DFT results

Cs₂Mg₂SbBi (P4mm) by PBEsol (remark: doubtful) => mean electronic relative permittivity 8.758, mean lattice thermal conductivity at 300 K 1.988 W/(m K), lattice thermal conductivity across the c axis at 300 K 2.645 W/(m K), lattice thermal conductivity along the c axis at 300 K 0.673 W/(m K), mean lattice thermal conductivity at 300 K with a single isotope of each element 2.017 W/(m K), long-wavelength refractive index (mean over directions) 2.959
CsCd4P3 (P4/mmm) by AK13 (remark: doubtful) => mean electronic relative permittivity 7.522, long-wavelength refractive index (mean over directions) 2.743
ideal β-cristobalite GeO2 (Fd-3m) by PBEsol => mean electronic relative permittivity 2.413, long-wavelength refractive index (mean over directions) 1.553, birefringence (extraordinary less ordinary index) 0.000; vs lab value: GeO2 (P42/mnm): electronic permittivity 4.1 (in the basal plane); GeO2 (amorphous): refractive index 1.603 (at 656 nm); GeO2 (hexagonal, P3121): size of the birefringence 0.04
Cs₂Ba₂AsSb (P4mm) by PBEsol (remark: doubtful) => mean electronic relative permittivity 7.020, long-wavelength refractive index (mean over directions) 2.650
Rb₂TaNbS₆ (rubidium tantalum niobium sulfide) (Imm2) by PBEsol => mean electronic relative permittivity 6.661, long-wavelength refractive index (mean over directions) 2.581
BaSrGa₄O₈ (barium strontium gallium oxide) (F-43m) by PBEsol => mean electronic relative permittivity 4.386, long-wavelength refractive index (mean over directions) 2.094, birefringence (extraordinary less ordinary index) 0.000
CsLaS2 (R3m) by r2SCAN => mean electronic relative permittivity 4.399, long-wavelength refractive index (mean over directions) 2.097, birefringence (extraordinary less ordinary index) -0.142
K₂PdSe₂ (potassium palladium selenide) (Immm) by r2SCAN => mean electronic relative permittivity 5.876, long-wavelength refractive index (mean over directions) 2.424
SrBi₂SnO₆ (strontium bismuth tin oxide) (R3), 4 GPa by LDA => mean electronic relative permittivity 5.642, long-wavelength refractive index (mean over directions) 2.375, birefringence (extraordinary less ordinary index) -0.102
BaSr3Li3AgAs4 (Cm) by PBEsol (remark: doubtful) => mean electronic relative permittivity 10.28, long-wavelength refractive index (mean over directions) 3.207
osmium tetraphosphide (C222₁) by PBEsol (remark: doubtful) => mean electronic relative permittivity 18.14, long-wavelength refractive index (mean over directions) 4.259
Sr₂CaSnTe₄ (strontium calcium tin telluride) (P2/m) by r2SCAN => mean electronic relative permittivity 7.500, long-wavelength refractive index (mean over directions) 2.739
Cs₂Sn₂Te₅S (P1) by r2SCAN (remark: doubtful) => mean electronic relative permittivity 6.785, long-wavelength refractive index (mean over directions) 2.605
KGaF₃ (potassium gallium fluoride) (P-1) by r2SCAN => mean electronic relative permittivity 2.131, long-wavelength refractive index (mean over directions) 1.460
ordered AgCl₀.₇₅Br₀.₂₅ (I-42m), -1.5% strain applied along the [001] axis by r2SCAN => mean electronic relative permittivity 3.639, long-wavelength refractive index (mean over directions) 1.908
Ba₂LuO₃F (P4/nmm) by r2SCAN+D3(BJ)-ATM => mean electronic relative permittivity 3.522, long-wavelength refractive index (mean over directions) 1.877, birefringence (extraordinary less ordinary index) -0.028
Mg₄SnGeO₈ (F-43m) by PBEsol => mean electronic relative permittivity 3.594, mean lattice thermal conductivity at 300 K 17.05 W/(m K), mean lattice thermal conductivity at 300 K with a single isotope of each element 17.53 W/(m K), long-wavelength refractive index (mean over directions) 1.896, birefringence (extraordinary less ordinary index) 0.000
SrCd₂F₆ (strontium cadmium fluoride) (P-31m) by PBEsol => mean electronic relative permittivity 2.368, long-wavelength refractive index (mean over directions) 1.539, birefringence (extraordinary less ordinary index) -0.057
CdS (P63mc), at 10 GPa by r2SCAN => mean electronic relative permittivity 5.463, long-wavelength refractive index (mean over directions) 2.337; vs lab value: CdS (phase not stated) at ambient pressure: refractive index 2.5 (average over directions); CdS (wurtzite, P63mc) at ambient pressure: electronic permittivity 5.2 (298 K)
In2ZrF6 (C2/m), -1% uniaxial strain along [100] by r2SCAN (remark: doubtful: the cell may not be fully relaxed) => mean electronic relative permittivity 3.194
MgCu₂HfTe₄ (magnesium copper hafnium telluride) (I-42m), -2% equibiaxial strain in (001) by r2SCAN (remark: doubtful) => mean electronic relative permittivity 8.806, long-wavelength refractive index (mean over directions) 2.967
ZnAlBO₄ (I-4), 12 GPa by LDA => mean electronic relative permittivity 3.139, long-wavelength refractive index (mean over directions) 1.772, birefringence (extraordinary less ordinary index) -0.002
AgLiIn₂Se₄ (silver lithium indium selenide) (I-4), keeping the NaLiIn₂Se₄ lattice by HLE16 => mean electronic relative permittivity 5.028, long-wavelength refractive index (mean over directions) 2.242
tetragonal strontium zirconium trioxide by r2SCAN+D3(BJ)-ATM => mean electronic relative permittivity 4.246, long-wavelength refractive index (mean over directions) 2.061, birefringence (extraordinary less ordinary index) 0.027